DFT results

* LiOH·H₂O (C2/m): optB86b-vdW E_form -1.35 eV/atom; vs experimental value: formation enthalpy -188.77 kcal/mol for LiOH(H2O) (single crystal, 298 K)
* VCs₂I₆ (I4/mmm): r2SCAN+rVV10 E_form -1.12 eV/atom
* α-NaFeO2-type SrHfN2 (R-3m): HSE06 cell volume per atom 14.2 A^3/atom
* TiCuCl₆ (P4̄2₁m): r2SCAN+U D_calc 2.27 g/cc, E_compound − E_competing phases 50 meV per atom, N(EF) 0.07 per eV per atom
* Li7GaSi2 (R-3m): r2SCAN computed energy band gap 0.00 eV
* Ac₂BaSi₂O₈ (R3̄m): r2SCAN E_form -3.45 eV/atom
* Ba₄As₃ (I4̄3d): HSEsol largest atom-resolved magnetic moment 0.15 μ_B, magnetization 0.03 T
* MnLiAs (P4/nmm): r2SCAN E_form -0.59 eV/atom
* ZrTiIn2 (P4/mmm): r2SCAN magnetization M 0.00 μ_B/atom
* MnCuBaS₃ (Cmcm): r2SCAN computed energy band gap 0.00 eV
* MnTe (I4/mmm): r2SCAN+rVV10 magnetization M 0.49 μ_B/atom
* Al₂Ag₆Si₂O₉ (P1̄): r2SCAN cell volume per atom 14.2 A^3/atom
* Fe₂PrSi₂ (I4/mmm): PBE E_form -0.60 eV/atom
* AlFeO₃ (R3c): r2SCAN largest atom-resolved magnetic moment 3.77 μ_B, magnetization 0.00 T, energy of the lowest non-ferromagnetic order relative to the ferromagnetic state -213 meV per magnetic atom; vs experimental value: AlFeO3 (orthorhombic, Pna21): saturation moment per atom 0.08 μB (powder, approximate, spontaneous magnetization per Fe)
* FeNiLiF₆ (Cm): PBE computed energy band gap 0.30 eV
* RhTcSi₂ (Fm3̄m): r2SCAN E_form -0.61 eV/atom
* Mo2TcO8 (C2/m): HSE06 computed minimum direct energy gap 2.59 eV
* CoPO4 (P3121): r2SCAN E_form -1.84 eV/atom
* CaLi₂SiO₄ (I4̄2m), compare: mixture: LDA DFT-LDA atomic volume 9.72 A^3/atom, energy of formation ΔEf (DFT-LDA) -3.016 eV/atom; vs experimental value: volume 10.33 Å³/atom (diffraction)
* CaFeO2 (I41/amd): r2SCAN+U cell volume per atom 12.0 A^3/atom; vs experimental value: CaFeO2 (P4/mmm): volume 12.69 Å³/atom (diffraction)
* NbBaO₂N (P3₁21): PBE computed minimum direct energy gap 1.39 eV
* Ca2FeGaO6 (P21/c): PBE E_form -2.06 eV/atom
* Ni3TeO6 (P1): r2SCAN+U (remark: the magnetic order is undecided) largest atom-resolved magnetic moment 1.71 μ_B, magnetization 0.00 T, energy of the lowest non-ferromagnetic order relative to the ferromagnetic state -7 meV per magnetic atom; vs experimental value: Ni3TeO6 (R3): ordered moment 2.03 μB (for Ni, neutron powder diffraction)
* Co₃Fe₆Ti (P4/mmm): PBE E_form -0.11 eV/atom
* BiSeCl (Pnma): r2SCAN+D3 magnetization M 0.00 μ_B/atom
* FeNd₂RaO₅ (I4/mcm): r2SCAN+U (remark: 4f levels left out) computed minimum direct energy gap 2.20 eV
* Fe₂O₃ (C2/m): r2SCAN+U cell volume per atom 11.1 A^3/atom; vs experimental value: Fe2O3 (R-3c): volume 10.06 Å³/atom (diffraction)
* TlAsF₆ (Fm3̄m): r2SCAN cell volume per atom 23.3 A^3/atom
* Rb₃As₂I₉ (P3̄m1): HSE06 computed energy band gap 1.90 eV
* FeY₂K₂O₅ (P1): r2SCAN+U computed energy band gap 1.41 eV
* AlMn₂RbO₆ (P2/m): HSE06 computed energy band gap 3.73 eV
* InCa₃ (Fm3̄m): r2SCAN magnetization M 0.00 μ_B/atom